| Crystal | Space group | Case | Functional | Remark | Result | measured |
|---|---|---|---|---|---|---|
| GaAl3O6 | R3 | neutral O vacancy (site 1 of 2), 40-atom cell | HSE06@PBE | - | calculated widest gap near the Fermi level 3.807 eV; calculated gap between filled and empty levels 3.807 eV | GaAl3O6 (alloy, R-3c): band gap 7.88 eV (film, XPS energy-loss onset) |
| ordered Hf0.75Zr0.25O2 | P-4m2 | neutral zirconium self-interstitial (Zr_i), periodic cell with 48 atoms | PBEsol | - | calculated widest gap near the Fermi level 2.313 eV; calculated gap between filled and empty levels 1.029 eV | - |
| AgAuK4Sb2 | C2/m | - | HSE06@PBE | - | calculated widest gap near the Fermi level 1.546 eV; calculated gap between filled and empty levels 1.546 eV | - |
| Al4As2Ga3P5 | R3m | - | r2SCAN | - | calculated widest gap near the Fermi level 1.232 eV; calculated gap between filled and empty levels 1.232 eV | - |
| La5O9Y | P3m1 | - | PBE | - | calculated widest gap near the Fermi level 3.841 eV; calculated gap between filled and empty levels 3.841 eV | - |
| KLiTe | P4/nmm | neutral tellurium self-interstitial (Te_i), +1.5% biaxial strain in the (001) plane, 24-atom supercell | HSE06 | - | calculated widest gap near the Fermi level 2.335 eV; calculated gap between filled and empty levels 2.335 eV | - |
| B2NP | P-4m2 | oxygen substitutional on nitrogen (ON), 1/8 substitution | PBE0 | doubtful: the moment doesn't fit the electron count, so bands are partly filled on this k-mesh | calculated widest gap near the Fermi level 0.417 eV; calculated gap between filled and empty levels 0.000 eV; net spin moment of the cell 0.750 μB; largest spin moment on one atom 0.123 μB | - |
| gallium(III) nitride (GaN) | - | neutral nitrogen self-interstitial (N_i), periodic cell with 36 atoms | PBEsol | - | calculated widest gap near the Fermi level 0.446 eV; calculated gap between filled and empty levels 0.000 eV | undoped GaN (2H, P63mc): band gap 3.4 eV |
| boron nitride (BN) | P-6m2 | - | HSE06@PBE | - | calculated widest gap near the Fermi level 5.647 eV; calculated gap between filled and empty levels 5.647 eV | optical gap 6.04 eV (deep-UV cryogenic micro-photoluminescence of the exciton) |
| C2SiZr | P3m1 | - | r2SCAN | - | calculated widest gap near the Fermi level 1.142 eV; calculated gap between filled and empty levels 1.142 eV | - |
| Cd2HgSeTe2 | P3m1 | arsenic substitutional on selenium (AsSe), 1/4 substitution | LAK | - | calculated widest gap near the Fermi level 0.487 eV; calculated gap between filled and empty levels 0.000 eV | - |
| lithium aluminum disulfide (LiAlS2) | P3m1 | - | HSEsol | - | calculated widest gap near the Fermi level 2.582 eV; calculated gap between filled and empty levels 2.582 eV | - |
| BiSbSeTe2 | P-1 | phosphorus substitutional on selenium (PSe), 1/6 substitution | PBE+D4 | - | calculated widest gap near the Fermi level 0.213 eV; calculated gap between filled and empty levels 0.000 eV | - |
| In4GaP5 | Imm2 | - | LDA | - | calculated widest gap near the Fermi level 0.461 eV; calculated gap between filled and empty levels 0.461 eV | Ga0.2In0.8P (alloy, F-43m): band gap 1.54 eV (single crystal, 300 K, direct, absorption) |
| tungsten disulphide (WS2) | - | vanadium substitutional on tungsten in a sheet, 14.3% V substitution | HSE06 | doubtful: the step to a band edge, which was taken from another method's bands, may not hold here | calculated widest gap near the Fermi level 1.256 eV; calculated gap between filled and empty levels 0.322 eV | - |
| Cd2In2NO7Sc2 | R3m | large pair separation | HSEsol | doubtful | calculated widest gap near the Fermi level 0.361 eV | - |
| Mo2SeTe3 | P3m1 | Br substituting for Se, 1 in 4 | r2SCAN+D3(BJ)-ATM | - | calculated widest gap near the Fermi level 0.563 eV; calculated gap between filled and empty levels 0.000 eV | - |
| STO (SrTiO3) | Pm | - | PBEsol | - | calculated widest gap near the Fermi level 1.772 eV; calculated gap between filled and empty levels 1.772 eV | SrTiO3 (cubic perovskite, Pm-3m): band gap 3.2 eV |
| AlIn2N5Sc2 | R3m | neutral antisite aluminum on the scandium sublattice (AlSc) (site 2 of 2), periodic cell with 40 atoms | r2SCAN | - | calculated widest gap near the Fermi level 1.993 eV; calculated gap between filled and empty levels 1.993 eV | - |
| SiGe | Imm2 | neutral Si-on-Ge antisite (site 5 of 5), 30-atom cell | LDA | - | calculated widest gap near the Fermi level 0.337 eV; calculated gap between filled and empty levels 0.337 eV | Si0.5Ge0.5 (alloy, amorphous): optical gap 1.45 eV (film, hydrogenated a-Si,Ge:H, about 50 at.% Ge, glow discharge, Tauc plot) |
| MoS2Se2W | - | nanosheet, with +2.25% equibiaxial strain applied in the sheet plane | HSE06 | - | calculated widest gap near the Fermi level 1.887 eV; calculated gap between filled and empty levels 1.887 eV | - |
| AlIn2O6Sc | R3 | neutral indium vacancy (VIn) (site 2 of 2), periodic cell with 40 atoms | revPBE | - | calculated widest gap near the Fermi level 2.724 eV; calculated gap between filled and empty levels 0.000 eV | - |
| In4SSe2Te | P3m1 | - | PBE+D3 | - | calculated widest gap near the Fermi level 0.242 eV; calculated gap between filled and empty levels 0.242 eV | - |
| AsCa3Sb | Pmm2 | lanthanum substitutional on calcium (LaCa) (6-fold site), -1% biaxial strain in the (001) plane (indexed on the ordered cell), 5.56% La doping | PBE | - | calculated widest gap near the Fermi level 0.622 eV; calculated gap between filled and empty levels 0.000 eV | - |
| ordered Ga0.75Al0.25As | Pmm2 | neutral antisite arsenic on the gallium sublattice (AsGa) (site 1 of 2), periodic cell with 32 atoms | HSE06@PBE | - | calculated widest gap near the Fermi level 0.584 eV; calculated gap between filled and empty levels 0.584 eV | Ga0.75Al0.25As (alloy, F-43m): band gap 1.81 eV (film, 300 K, direct, reflectivity) |
| hexagonal zinc telluride | P63mc | - | PBEsol | - | calculated widest gap near the Fermi level 1.259 eV; calculated gap between filled and empty levels 1.259 eV | ZnTe (P63mc): band gap 2.3 eV (nanostructure, micro-photoluminescence of single nanowires at room temperature) |
| O4PaY | I41/amd | neutral protactinium vacancy (VPa), periodic cell with 24 atoms | HSEsol | - | calculated widest gap near the Fermi level 3.109 eV; calculated gap between filled and empty levels 0.000 eV; net spin moment of the cell 5 μB; largest spin moment on one atom 0.543 μB | - |
| ordered CdI1.5Cl0.5 | R-3m | neutral antisite chlorine on the iodine sublattice (ClI), periodic cell with 24 atoms | PBE0@PBE | - | calculated widest gap near the Fermi level 3.662 eV; calculated gap between filled and empty levels 3.662 eV | - |
| Al6GaP7 | Cm | - | PBE | - | calculated widest gap near the Fermi level 1.470 eV; calculated gap between filled and empty levels 1.470 eV | - |
| silicon dioxide (SiO2) | P3121 | neutral hydrogen interstitial (H_i), periodic cell with 27 atoms | PBE | - | calculated widest gap near the Fermi level 3.583 eV; calculated gap between filled and empty levels 1.039 eV | undoped SiO2 (quartz, P3121): band gap 9.0 eV (approximate) |
| CdIn4MgO8 | F-43m | - | r2SCAN | - | calculated widest gap near the Fermi level 2.017 eV; calculated gap between filled and empty levels 2.017 eV | - |
| KLuS2 | C2/m | under -1.5% of biaxial strain in the (10-10) plane | LDA | - | calculated widest gap near the Fermi level 1.893 eV; calculated gap between filled and empty levels 1.893 eV | KLuS2 (R-3m): optical gap 4.03 eV (at room temperature, by photoluminescence excitation, on Eu-doped single-crystalline platelets) |